As measured, AgSnF6 (P-1) has a volume of 14.73 Å³/atom (diffraction). At the r2SCAN level, AgSnF6 [I4/mmm] shows a volume of 18.2 Å³ per atom. According to r2SCAN, Dy2RhAu [Fm-3m] has a volume of 21.2 Å³ per atom. In the lab, BaThO3 (Pm-3m) shows a volume of 17.98 Å³/atom (diffraction). At the r2SCAN level, BaThO3 [Pnma] shows a volume of 17.4 Å³ per atom. According to r2SCAN+rVV10, hexagonal Cu1 Li1 S1 [P63/mmc, No. 194] has a density of 3.92 g/cm³ and a cohesive energy of 3.73 eV/atom. According to HSE06, monoclinic B1 Be2 Mg1 O12 P3 [C2, No. 5] has a calculated band gap of 7.91 eV. At the PBE level, tetragonal Ba1 P2 Ru2 [I4/mmm, No. 139] shows a shear modulus of 48.9 GPa and a Young's modulus of 124 GPa. According to r2SCAN, orthorhombic Ga1 Li7 Si2 [Amm2, No. 38] has a volume of 14.6 Å³ per atom. According to PBE, orthorhombic Ge3 Ni2 Sc3 [Cmcm, No. 63] has a density of 5.84 g/cm³, an energy above competing phases of 6 meV/atom, a cohesive energy of 4.95 eV/atom and a states at Fermi level of 0.42 per eV per atom. According to HSE06, hexagonal Ag3 K1 Li2 S3 [P63/mcm, No. 193] has a calculated band gap of 1.80 eV. According to vdW-DF3-opt2, orthorhombic B2 S1 Se2 [Cmcm, No. 63] has an exfoliation energy of 18.7 meV/Å². According to r2SCAN, Gd2Pt12B5 [P1] has a formation energy of -0.62 eV per atom. At the HSE06 level, LiCuGa2Se4 [I-4] shows a calculated least direct gap of 2.11 eV. At the r2SCAN+rVV10 with independent particles and HSE06's gap level, KCaBi [P4/nmm] (gap: HSE06, wavelength: 589, thickness: 500) shows a spread of the onset of absorption between polarisations of 0.26 eV, an absorption coefficient at 589 nm of 6.59 per μm, a limiting solar efficiency of a film 500 nm thick of 24.6 % and an electronic permittivity by independent particles of 6.96. At the r2SCAN level, orthorhombic O4 Tc1 Zn2 [C2221, No. 20] shows a largest atomic moment of 1.39 μB, a magnetisation of 0.00 T and a lead of parallel spins over the best other order of -202 meV per magnetic atom. According to r2SCAN+U, monoclinic Cd2 Fe1 O4 [P21/c, No. 14] has a formation energy of -1.32 eV per atom. According to r2SCAN+rVV10, tetragonal S2 Te3 Zn5 [I-4m2, No. 119] has a volume of 24.4 Å³ per atom. At the r2SCAN+U+rVV10 level, CdI2-type VI2 [P-3m1] shows a spin polarisation of a current along its best direction of 0.0 %, a largest altermagnetic splitting of 0.00 eV and a mean altermagnetic splitting of 0.000 eV. At the r2SCAN level, orthorhombic In2 Pd1 Sc1 [Cmcm, No. 63] shows a density of 7.70 g/cm³, a cohesive energy of 3.87 eV/atom and a states at Fermi level of 0.41 per eV per atom. According to r2SCAN, cubic F6 Rb2 Se1 [Fm-3m, No. 225] has a density of 3.75 g/cm³. At the vdW-DF3-opt2 level, rhombohedral Cd1 Cl8 Sr3 [R-3m, No. 166] shows a density of 3.17 g/cm³. At the r2SCAN+rVV10 level, CsPt2AuSe4 [Cmmm] shows a formation energy of -0.46 eV per atom. At the r2SCAN level, tetragonal Ba1 Mn4 P4 Ra1 [P4/mmm, No. 123] shows a formation energy of -1.02 eV per atom. According to HSE06, orthorhombic Be1 Cs2 O4 Si1 [Cmc21, No. 36] has a calculated band gap of 6.09 eV. At the r2SCAN+rVV10 level, trigonal F4 Ho1 Na1 [P3, No. 143] (remark: 4f levels left out) shows a calculated band gap of 8.53 eV. In experiments on Cr1 Na1 S2 (R-3m), the volume is 17.67 Å³/atom (4 K, diffraction). At the r2SCAN+rVV10 level, trigonal Cr1 Na1 S2 [P-3m1, No. 164] shows a volume of 17.8 Å³ per atom. Measurements on F3 Fe1 (trigonal, R-3c) find a formation enthalpy of -1042 kJ/mol. At the r2SCAN+U level, orthorhombic F3 Fe1 [Pnma, No. 62] shows a formation energy of -2.64 eV per atom. At the HSEsol level, tetragonal Ca1 Cs1 Li1 Te2 [I-4m2, No. 119] shows a volume of 37.4 Å³ per atom. At the PBE level, Ta3Mn3B2C [P-62m] shows a calculated band gap of 0.00 eV. At the PBE level, orthorhombic La1 Ni1 [Cmcm, No. 63] shows a density of 7.11 g/cm³, an energy above competing phases of -28 meV/atom, a cohesive energy of 4.82 eV/atom and a states at Fermi level of 0.81 per eV per atom. According to r2SCAN+rVV10, tetragonal Nb5 Te4 [I4/m, No. 87] has a formation energy of -0.46 eV per atom. According to vdW-DF-cx, orthorhombic Sm(OH)F2·H2O [Amm2, No. 38] has a density of 4.67 g/cm³. According to HSE06, monoclinic N2 Sn1 Zn1 [Pm, No. 6] has a calculated least direct gap of 1.22 eV.